LDA predicts that a (110) film of RhNiCuGa (about 8 Å thick) (remark: doubtful) has a workfunction of 5.2 eV.
BEEF-vdW gives CuPd4Ca2As3 [No. 115] a near-Fermi-level density of states (DOS, window half-width ≈ 0.4 eV) of 0.496 states/eV per atom.
r²SCAN predicts that theta-alumina [No. 12] has a lattice constant a of 11.80 Å, a b-axis length of 2.909 Å and a length of lattice vector c of 5.619 Å. Experiment gives it a = 11.854, b = 2.904, c = 5.622 Å (neutron powder diffraction, on the paper's own axes).
EAM (force field) predicts that the (11-20) surface of hcp Ni [P63/mmc] (7.3 Å film) has a surface energy of 2.0 J m⁻². Experimentally, Ni (fcc, Fm-3m) has a mean surface energy of 2.27 J/m² (best value, extrapolated to 0 K).
GGA-PBEsol gives a substitutional Pb impurity at the Ag site in AgKSe [No. 129] (1 in 8) an energy of substitution of 1.1 eV.
PBEsol+DMFT predicts that Fe13Co3 [P4/mmm] has a largest persistent d-electron local moment in the paramagnet of 1.916 μB and a maximum instantaneous local moment of a d shell of 2.403 μB.
r²SCAN predicts that In substituting for B in BaBiBS4 [P-1] (1 in 6) has an average nearest-neighbor distance at the 3-coordinate dopant site of 2.447 Å and a relative variation of the volume per atom of 1.219 %.
r²SCAN predicts that a neutral Tl-on-Ag antisite in PdAgTl2Cl6 [Fm-3m] (40-atom cell) has a near-Fermi-level density of states (DOS, window half-width ≈ 0.4 eV) of 0.232 states/eV per atom.
HSEsol gives the (100) surface of AuCs2H5 [No. 107] (9.3 Å film) a computed minimum direct band gap of 2.373 eV.
r²SCAN predicts that the (100) surface of AlPt2Mg [No. 139] (10.2 Å film) has a surface energy of 1.5 J m⁻².
r²SCAN gives TaZr2C2N [No. 156] a near-Fermi-level density of states (DOS, window half-width ≈ 0.2 eV) of 0.277 states/eV per atom.
GGA-PBEsol gives the (10-10) surface of Cu2PtSc4Mg [No. 166] (5.4 Å film) a near-Fermi-level density of states (DOS, window half-width ≈ 0.2 eV) of 0.980 states/eV per atom.